Within LDA, VMo2TaSe8 (No. 156) is found to have a density of states within about 0.4 eV of the Fermi level of 0.353 states/eV per atom, a spin polarisation near the Fermi level of -5.19 % and a largest spin moment on one atom of 0.727 μB.

Within PBEsol, Ag8Li (No. 164) is found to have an energy of formation of 0.0 eV per atom.

Within rev-vdW-DF2, Sr3GeH2 (Cmcm) (on the lattice of Sr3PbH2) (remark: doubtful: the gap is so narrow that the bands may be crossed or inverted) is found to have a calculated band gap of 0.1 eV.

Ta2W3N5 (Amm2) was studied in PET-OMat-S (machine-learned potential) (remark: without LO-TO splitting), where its top optical phonon equals 574 cm⁻¹.

Within PET-OMat-S (machine-learned potential), FeCo2Pt5 (No. 74) is found to have a shear modulus (Hill average) of 92.63 GPa, a Young's modulus (Hill average) of 228.4 GPa, a highest zone-centre vibration of the computed cell of 222.3 cm⁻¹, an energy relative to the Cmmm order of -12.55 meV/atom, a Poisson's ratio (Hill average) of 0.233 and a longitudinal speed of sound in a polycrystal of 3.977 km/s.

Sb3As5O14 (P-1) was studied in PBEsol, where its hole mass (harmonic mean over directions) equals 1.759 m_e.

Hf5Zr3Pt2Cu2 (No. 8) (external pressure of 3 GPa) was studied in r2SCAN, where its density of states within about 0.4 eV of the Fermi level equals 0.622 states/eV per atom.

Within r2SCAN+rVV10, SnGe3Se3Te (No. 6) (remark: doubtful) is found to have a mean electron mass of 0.49 electron masses.

Cr2Ir2C (No. 166) was studied in vdW-DF2, where its density of states within about 0.2 eV of the Fermi level equals 0.908 states/eV per atom.

KSmSe2 (No. 166) was studied in PBEsol, where its net moment equals 1.2 μB per atom.

cubic perovskite CsPbCl3 was studied in PBEsol, where its volume equals 35 Å³ per atom. Measurements on it find a volume of 35.22 Å³/atom (diffraction).

MgRuNi2C (P4/mmm) was studied in AM05, where its volume equals 11 Å³ per atom.

BaHgIn (No. 12) was studied in PET-OMat-S (machine-learned potential), where its lowest optical phonon at the zone centre (negative if imaginary) equals 39.88 cm⁻¹.

Within PBEsol, Ru2PdNiSiGe3 (No. 1) (P1 atomic arrangement with 50% mixed pairs) is found to have a density of states within about 0.4 eV of the Fermi level of 0.372 states/eV per atom, a shear modulus (Hill average) of 75.73 GPa, a Young's modulus (Hill average) of 199.0 GPa, a highest zone-centre vibration of the computed cell of 375.7 cm⁻¹, an energy relative to the Cm order of -1.506 meV/atom and a Poisson's ratio (Hill average) of 0.314.

Within vdW-DF-cx, Na2IrF6 (No. 162) (external pressure of 7.5 GPa) is found to have a net moment of 0.1 μB per atom.

Within rSCAN, Ca2Al2Se5 (P-3m1) is found to have a mean electron mass of 0.22 electron masses.